Q: What does DFT (LDA) give for a 2D sheet of S1 Se3 Sn2 (remark: doubtful)?
A: The ionization energy is 6.38 eV.

Q: What does optB88-vdW give for the neutral gallium vacancy (V_Ga) (site 1 of 4) in Ga4 S1 Se3 (space group Imm2, #44) (32-atom cell, from the pure elements) (remark: doubtful: it includes the strain energy of another functional's geometry)?
A: The defect formation enthalpy ΔH_f is 2.18 eV.

Task: estimate the PBE+D3 result for a neutral hydrogen interstitial (H_i) in 2H-aluminum nitride (48-atom cell).
Answer: total magnetization of the cell 1 μ_B and max. atomic spin moment m_s 0.103 μ_B

Task: estimate the rev-vdW-DF2 result for rock-salt sodium hydride.
Answer: volume 13.5 Å³/atom
Experimentally, it has a volume of 14.53 Å³/atom (diffraction).